Calculated properties

Task: estimate the DFT (PBEsol) result for Cu1 F2 (No. 139) (remark: not the ground state).
Answer: DOS within ~0.4 eV of E_F 1.208 states/eV per atom and largest on-site spin moment 0.664 μB
Experiment gives Cu1 F2 (P21/c) an ordered moment of 0.75 μB (for Cu, at 1.9 K, by neutron diffraction, on a powder).

Q: What does r²SCAN+rVV10 give for Re1 Ta4 Te10 (No. 8)?
A: The DOS within ~0.4 eV of E_F is 0.465 states/eV per atom.

Q: What does DFT-LDA give for Cd5 S3 Sn1 Te3 (No. 8) (on the lattice of SnGe5S3Te3)?
A: The DOS within ~0.4 eV of E_F is 0.199 states/eV per atom.

Q: What does DFT (PBEsol) give for Au1 Cu1 Mn2 N1 (No. 123)?
A: The DOS within ~0.4 eV of E_F is 0.570 states/eV per atom, the largest on-site spin moment is 3.038 μB and the μ_orb of the most magnetic element is -0.004 μB.